First-principles data

[rev-vdW-DF2] AlGa2N3 in Imm2, +1% biaxial strain in the (001) plane: calculated min. direct gap = 2.344 eV [experiment: AlGa2N3 (alloy, P63mc): band gap = 4.09 eV (film, photoluminescence peak)]
[r2SCAN] As1 O8 Ta1 Y2 in Cm, no. 8, (100) biaxial strain, ε = -1% (remark: doubtful): mh* (harmonic average over directions) = 3.188 m_0
[PBE] Sn3SiGe2 in Imm2: V/N = 29.4 Å^3/atom
[GFN1-xTB (tight binding)] alpha-Si3N4 in P31c, no. 159, -1.5% [0001] uniaxial strain: V/N = 11.4 Å^3/atom [experiment: unstrained Si3N4 (P31c): volume = 10.49 Å³/atom (diffraction)]
[PBE] Ge1 O3 Sn1 in Amm2, no. 38, pressurized to 7.5 GPa: calculated min. direct gap = 3.044 eV
[PBE+D3(BJ)] S2 Ta1 in R-3m, no. 166: V/N = 19.0 Å^3/atom [experiment: S2 Ta1 (Fmm2): volume = 35.06 Å³/atom (diffraction)]
[vdW-DF-cx] Ag3 Cu2 Ga1 Ni2 in Pmmm, no. 47, (001) biaxial strain, ε = -2% (remark: doubtful: it includes the strain energy of another functional's geometry): E_strain = -2.466 meV atom⁻¹
[PET-OMAD-S (machine-learned potential)] Ge1 Sn1 Te2 in Cm, no. 8, (100) biaxial strain, ε = -1%: E_strain = 1.117 meV atom⁻¹, average of the two in-plane principal stresses (tension taken as positive) = -0.535 GPa
[MACE-MPA-0 (machine-learned potential)] SrHfP2 in R-3m, at 1.5 GPa: V/N = 22.3 Å^3/atom
[SevenNet-0+D3(BJ) (machine-learned potential)] hexagonal Gd2O3 in P-3m1, no. 164, [0001] axis strained by +2.4%, remaining dimensions unchanged: E_strain = 4.045 meV atom⁻¹, uniaxial normal stress (compression negative) = 3.814 GPa
[PBE] Al1 Mg14 Sb1 in P-6m2, no. 187, (10-10) biaxial strain, ε = -3.6%: c = 9.779 Å, ρ = 2.353 g/cc, nearest-neighbor distance averaged over all atoms = 3.034 Å, minimum distance from Mg to its nearest neighbors = 3.011 Å, longest Mg–neighbour distance in the first coordination sphere = 3.303 Å, strain component in the direction normal to (10-10) = 3.270 %
[r2SCAN] As1 Ca2 Rb2 Sb1 in P4mm, no. 99 (remark: doubtful: it includes the strain energy of another functional's geometry): heat of formation = -1.01 eV atom⁻¹
[MACE-MPA-0 (machine-learned potential)] Fe1 La2 O4 in Fmmm, no. 69 (remark: not the ground state; doubtful): bulk modulus K = 122 GPa
[MACE-MPA-0 (machine-learned potential)] Zn3WN4 in Pmc21: bulk modulus K = 99 GPa
[AM05] Ge4 Ni4 Pd3 Si1 in I4mm, no. 107, (001) biaxial strain, ε = -1%: calculated band gap = 0.00 eV
[PBEsol] H2 Nb1 Sc1 in Pmmm, no. 47, [100] axis strained by +2.4%, remaining dimensions unchanged: lowest zone-centre optic mode frequency (negative when imaginary) = 138.1 1/cm